Simulation summary

Mg₈Cd₃SnS₁₂ (space group No. 1); r2SCANh; calculated E_g 2.36 eV
Cs₂SiF₆ (space group No. 225); G0W0 with spin-orbit coupling; calculated E_g 12.16 eV
C14 SrMg₂; GGA-PBEsol; calculated E_g 0.00 eV
Ca₂CoNbO₆ (space group No. 14); r2SCAN+U; calculated E_g 2.34 eV
ferroelectric LiTaO₃; DD-RSH-CAM with spin-orbit coupling; calculated E_g 6.47 eV; vs lab value: band gap = 4.8 eV (powder, UV-vis diffuse reflectance)
SrErAuTe3 (space group Cmcm), start: r²SCAN; GW (G0W0 from r2SCAN) (remark: 4f levels left out); calculated E_g 1.65 eV
BiSbTeSe₂ (space group No. 160); HSE; calculated E_g 0.39 eV; vs lab value: BiSbTeSe2 (alloy, R-3m): band gap = 0.16 eV (300 K, onset of infrared transmittance)
Zr₄NbNi₄P₄ (space group No. 87); r²SCAN; calculated E_g 0.00 eV
YPt₃P (space group No. 99); r²SCAN; calculated E_g 0.00 eV
lithium niobite (LiNbO₂); HSE; calculated E_g 2.40 eV
HgAu₂SnTe₂Se₂ (space group No. 5); HSE06+D3; calculated E_g 1.54 eV
NbBrCl₄ (space group No. 2); HSE; calculated E_g 2.91 eV
La2Te4O11 (space group C2/c); an optimally tuned hybrid with spin-orbit coupling; calculated E_g 5.34 eV
Ba₆SnO₂ (space group No. 12); r2SCAN+rVV10; calculated E_g 0.00 eV
Hg₂₇AsS₂₆ (space group No. 216); HSEsol; calculated E_g 0.00 eV
Ca₇SnGe₁₆O₄₀ (space group No. 5); DD-r2SCANH with spin-orbit coupling; calculated E_g 4.45 eV